Simulation summary

| formula | symmetry | case | functional | remark | ω_max(Γ) [1/cm] | experiment |
|---|---|---|---|---|---|---|
| AuPt₂Mo | P4/mmm, #123 | - | EAM (force field) | without LO-TO splitting | 179 | - |
| In₂Co₃Ge | Cmmm, #65 | - | PBEsol | without LO-TO splitting | 291 | - |
| ReMoS₃Se | P3m1, #156 | - | rVV10 | without LO-TO splitting | 433 | - |
| tetragonal perovskite NbKO₃ | - | -4.5% uniaxial deformation along [001] | PBEsol | doubtful: two programs disagree under PBEsol; without LO-TO splitting | 559 | unstrained NbKO3 (orthorhombic perovskite, Amm2): highest zone-centre phonon 601 cm⁻¹ (ceramic, Raman) |
| RbCrF6 | R-3 | -2.4% biaxial strain in the (0001) plane | PBEsol | without LO-TO splitting | 653 | - |
| SnPd₆Nb | P4/mmm, #123 | - | PBEsol | without LO-TO splitting | 220 | - |
| AcNaSbH | P6̄m2, #187 | +2% uniaxial deformation along [0001], cell otherwise fixed | r²SCAN | without LO-TO splitting | 798 | - |
| Ru₄Nb₅Hf₃ | I4/mmm, #139 | - | r²SCAN | without LO-TO splitting | 235 | - |